First-principles data

DFT-LDA predicts that rock-salt potassium bromide (Fm-3m) has a hole mass (harmonic mean over directions) of 1.182 m_e. r2SCAN meta-GGA predicts that cubic perovskite caesium cadmium fluoride (remark: doubtful) has a hole mass (harmonic mean over directions) of 1.079 m_e. DFT (PBEsol) predicts that zinc-blende GaAs (F-43m) has a hole mass (harmonic mean over directions) of 0.060 m_e. Measurements on GaAs (F-43m) find a hole mass of 0.5 m_e (zinc blende). AM05+SOC gives PtHfSi (F-43m) (+2.4% biaxial (001) strain at constant perpendicular cell length) a hole mass (harmonic mean over directions) of 0.393 m_e, an energy relative to the unstrained cell of 23.94 meV/atom and a mean in-plane stress, positive in tension of 8.390 GPa. revPBE+D3(BJ) predicts that Ca4S3O (Pm-3m) has a hole mass (harmonic mean over directions) of 0.784 m_e, a shear modulus (Hill average) of 47.77 GPa, a Young's modulus (Hill average) of 115.7 GPa, a Poisson's ratio (Hill average) of 0.211, a longitudinal speed of sound in a polycrystal of 6.853 km/s and a transverse speed of sound in a polycrystal of 4.146 km/s. DFT-LDA gives CaCP2 (R-3m) a hole mass (harmonic mean over directions) of 0.153 m_e, an elastic constant C11 of 38.01 GPa, an elastic constant C12 of 31.75 GPa, an elastic constant C13 of 33.87 GPa and an elastic constant C33 of 76.93 GPa. r2SCAN meta-GGA gives zinc-blende SiGe a hole mass (harmonic mean over directions) of 0.158 m_e. DFT (PBEsol) gives 2H-AgGaO2 (P63/mmc) (remark: doubtful) a hole mass (harmonic mean over directions) of 1.397 m_e. DFT (PBEsol) predicts that AlGa2InP4 (P-4m2) has a hole mass (harmonic mean over directions) of 0.227 m_e. DFT (PBEsol) gives Al2AsSb (P-4m2) (at 4 GPa) a hole mass (harmonic mean over directions) of 0.211 m_e. DFT (PBEsol) gives wurtzite zinc monosulfide (P63mc) a hole mass (harmonic mean over directions) of 0.426 m_e, a shear modulus (Hill average) of 33.88 GPa, a Young's modulus (Hill average) of 88.97 GPa, an elastic constant C11 of 127.0 GPa and an elastic constant C12 of 60.71 GPa. Measurements on it find a hole mass of 0.49 m_e (in the basal plane, top), a shear modulus of 33.3 GPa (single crystal), a Young's modulus of 87.3 GPa (single crystal), a C11 of 122 GPa (single crystal, ultrasonic) and a C12 of 59 GPa (single crystal, ultrasonic). PW91 predicts that Li2NaF3 (Immm) has a hole mass (harmonic mean over directions) of 2.321 m_e.